Simulation summary

LuCuO2 in R-3m was studied in r²SCAN, where its r2SCAN electronic dielectric constant equals 4.80.
GeNb2O6 in C2/c, No. 15 was studied in r²SCAN, where its r2SCAN electronic dielectric constant equals 6.05.
Within r²SCAN, trisodium orthovanadate in I-42m, No. 121 is found to have a r2SCAN electronic dielectric constant of 2.57.
Within r²SCAN, La4O12SnTi2 in R-3, No. 148 is found to have a r2SCAN electronic dielectric constant of 5.07.
Within r²SCAN, SrWN3 in P21/c is found to have a r2SCAN electronic dielectric constant of 7.30.
S6Sb3Sc in R-3, No. 148 was studied in r²SCAN, where its r2SCAN electronic dielectric constant equals 9.00.
wurtzite zinc monosulfide in P63mc, No. 186 was studied in r²SCAN, where its r2SCAN electronic dielectric constant equals 5.38. In the lab, ZnS (phase not stated) shows an electronic permittivity of 5.14 (298 K).
normal spinel magnesium aluminium oxide was studied in r²SCAN, where its r2SCAN electronic dielectric constant equals 2.90. Experiment gives it an electronic permittivity of 2.95 (square of refractive index, labelled sodium D line).
AlFGeSr in P3m1, No. 156 was studied in r²SCAN, where its r2SCAN electronic dielectric constant equals 9.03.
B2O9S2 in C2, No. 5 was studied in r²SCAN, where its r2SCAN electronic dielectric constant equals 2.59.
zinc-blende aluminum monophosphide was studied in r²SCAN, where its r2SCAN electronic dielectric constant equals 7.33. Experimentally, it has an electronic permittivity of 7.5 (sphalerite, derived from refractive index measurements).
Within r²SCAN, B2O6ScY in R-3, No. 148 is found to have a r2SCAN electronic dielectric constant of 3.39.
Within r²SCAN, langasite-type strontium niobium gallium silicate is found to have a r2SCAN electronic dielectric constant of 3.30.
Ga3N4Sc in Cm, No. 8 was studied in r²SCAN, where its r2SCAN electronic dielectric constant equals 5.77.
GaInP2S8 in P222, No. 16 was studied in r²SCAN, where its r2SCAN electronic dielectric constant equals 4.05.
Cd2TeS in P-4m2 was studied in r²SCAN, where its r2SCAN electronic dielectric constant equals 6.67.
Sc2O3 in R-3c was studied in r²SCAN, where its r2SCAN electronic dielectric constant equals 4.39. Measurements on Sc2O3 (Ia-3) find an electronic permittivity of 4 (from n squared).
As2Mo2O12Sr in P21/c, No. 14 was studied in r²SCAN, where its r2SCAN electronic dielectric constant equals 3.58.
CdCu2SSe3Si in Cm, No. 8 was studied in r²SCAN, where its r2SCAN electronic dielectric constant equals 7.99.
Within r²SCAN, CuGaMg2S4 in I-42m, No. 121 is found to have a r2SCAN electronic dielectric constant of 5.23.
In3O7V in Cmcm, No. 63 was studied in r²SCAN, where its r2SCAN electronic dielectric constant equals 6.09.
Within r²SCAN, Ga4SbP3 in Amm2 is found to have a r2SCAN electronic dielectric constant of 10.72.
Within r²SCAN, GaAl7N8 in Cm is found to have a r2SCAN electronic dielectric constant of 4.34.
alpha-copper(I) gallium oxide was studied in r²SCAN, where its r2SCAN electronic dielectric constant equals 5.47.
wurtzite-stannite copper cadmium germanium sulfide was studied in r²SCAN, where its r2SCAN electronic dielectric constant equals 7.85.
Within r²SCAN, HfMgN2 in I41/amd, No. 141 is found to have a r2SCAN electronic dielectric constant of 7.45.
Within r²SCAN, AlCuHg2S4 in I-42m, No. 121 is found to have a r2SCAN electronic dielectric constant of 8.07.
Within r²SCAN, beryllium telluride in F-43m, No. 216 is found to have a r2SCAN electronic dielectric constant of 6.88. As measured, it has an electronic permittivity of 6.9.
Within r²SCAN, Ga2InTe3 in C2/m, No. 12 is found to have a r2SCAN electronic dielectric constant of 8.81.
Within r²SCAN, sodium orthophosphate in Pmn21, No. 31 is found to have a r2SCAN electronic dielectric constant of 2.17.
Ca2NdO6Ta in P21, No. 4 was studied in r²SCAN, where its r2SCAN electronic dielectric constant equals 4.03.
Within r²SCAN, InNb3O9 in P21, No. 4 is found to have a r2SCAN electronic dielectric constant of 5.48.